First-principles data

Within r2SCANh, hexagonal Li₃N (P6/mmm) is found to have a volume per atom of 10.8 A^3/atom. As measured, it has a volume of 11.36 Å³/atom (diffraction).

Within PBE0, MoSi2-type Hf₂Cu (I4/mmm) is found to have a volume per atom of 19.0 A^3/atom. In experiments on it, the volume is 18.64 Å³/atom (diffraction).

rock-salt RbH (Fm3̄m) was studied in DFT (r2SCAN), where its volume per atom equals 27.1 A^3/atom. In experiments on it, the volume is 27.50 Å³/atom (diffraction).

monoclinic Pb₃Bi(PO₄)₃ (Cc) was studied in DFT (r2SCAN), where its volume per atom equals 14.9 A^3/atom.

Within r2SCAN-L, orthorhombic TlHgCl₃ (Pnma) is found to have a volume per atom of 28.5 A^3/atom.

Within PET-OMATPES (a learned potential that was trained on r2SCAN), at its own relaxed structure and not DFT's, cubic CrSi (P2₁3) is found to have a volume per atom of 12.1 A^3/atom. In experiments on it, the volume is 12.33 Å³/atom (diffraction).

Within vdW-DF2, KZn4(BO3)3 (P2/c) is found to have a volume per atom of 13.5 A^3/atom. Measurements on KZn4(BO3)3 (P2/c) find a volume of 12.70 Å³/atom (diffraction).

Within r2SCAN+D3, defect chalcopyrite HgIn₂Te₄ (I4̄) is found to have a volume per atom of 35.3 A^3/atom. When HgIn2Te4 (I-4) is measured, the volume is 33.81 Å³/atom (diffraction).